Calculated properties

RPBE gives KAgS (space group P6_3/mmc) (compare: structure) a V0 (RPBE) of 27.73 A^3/atom and an E_form (GGA-RPBE) of -0.641 eV atom⁻¹.
RPBE gives half-Heusler YNiBi (compare: mixture) a V0 (RPBE) of 23.48 A^3/atom and an E_form (GGA-RPBE) of -0.660 eV atom⁻¹.
RPBE gives CrO2F2 (space group Fdd2) (compare: mixture) a V0 (RPBE) of 26.69 A^3/atom and an E_form (GGA-RPBE) of -1.972 eV atom⁻¹. Experimentally, CrO2F2 (P21/c) has a volume of 12.49 Å³/atom (153 K, diffraction).
RPBE predicts that CsGeF3 (space group R3m) (compare: mixture) has a V0 (RPBE) of 26.70 A^3/atom and an E_form (GGA-RPBE) of -2.410 eV atom⁻¹.
RPBE gives RbMnFeS3 (space group C222_1) (compare: mixture) a V0 (RPBE) of 28.33 A^3/atom, an E_form (GGA-RPBE) of -0.831 eV atom⁻¹ and a RPBE max. site moment of 3.10 μ_B.
RPBE gives Cs3SrBr5 (space group C2/c) (compare: mixture) a V0 (RPBE) of 51.30 A^3/atom and an E_form (GGA-RPBE) of -1.923 eV atom⁻¹.
RPBE gives Rb2LiAlF6 (space group Fm-3m) (compare: structure) a V0 (RPBE) of 15.08 A^3/atom and an E_form (GGA-RPBE) of -3.030 eV atom⁻¹.
RPBE predicts that D88 Zr5Si3 (compare: mixture) has a V0 (RPBE) of 19.66 A^3/atom and an E_form (GGA-RPBE) of -0.812 eV atom⁻¹. Measurements on it find a volume of 18.71 Å³/atom (diffraction) and a formation enthalpy of -138 kcal/mol (298 K).
RPBE predicts that tetragonal CsAuBr3 perovskite (space group I4/mmm) (compare: elements) has a V0 (RPBE) of 44.44 A^3/atom and an E_form (GGA-RPBE) of -0.918 eV atom⁻¹.
RPBE predicts that pyrite-type MgO2 (compare: mixture) has a V0 (RPBE) of 10.15 A^3/atom and an E_form (GGA-RPBE) of -1.507 eV atom⁻¹. Measurements on it find a formation enthalpy of -148.9 kcal/mol (298 K).
RPBE gives ScPdAs (space group P-62m) (compare: structure) a V0 (RPBE) of 17.86 A^3/atom and an E_form (GGA-RPBE) of -1.049 eV atom⁻¹.
RPBE predicts that CuMnF4 (space group I4/mcm) (compare: mixture) has a V0 (RPBE) of 12.33 A^3/atom, an E_form (GGA-RPBE) of -1.863 eV atom⁻¹ and a RPBE max. site moment of 4.34 μ_B.